| Compound | Symmetry | Case | Method | Remark | Theoretical band gap [eV] | experiment |
|---|---|---|---|---|---|---|
| CsF₆GaSn | P1 | - | HSE06 | doubtful: this method may have relaxed the cell to another structure than the given one | 5.55 | - |
| Cl₂HfI₄K₂ | C2/m | uniaxial strain ε = -1.2% along [001] | GW (G0W0 from r²SCAN) | - | 4.30 | - |
| Cd₂HgSn₂Te₅ | Imm2 | - | LDA | - | 0.00 | - |
| Fe₂HfMn₂Si₄Zr | C222 | +3.6% [010]/[001] shear strain | r²SCAN+rVV10 | - | 0.00 | - |
| indium(III) nitride (InN) | - | +1.8% [1-100]/[11-20] shear strain | vdW-DF2 | - | 0.00 | unstrained InN (P63mc): band gap = 0.7 eV (photoluminescence) |
| ScAlN2 | R-3m | +6.75% shear strain between [1-100] and [11-20] | HSE06 | - | 1.71 | - |
| WC-type niobium mononitride | - | +4.5% [11-20]/[1-100] shear strain | HSE06 | - | 0.00 | unstrained NbN (δ, cubic, Fm-3m): band gap = 0 eV (a metal, no gap) |
| KNaO6At2 | R3 | - | r²SCAN+D4 | - | 2.31 | - |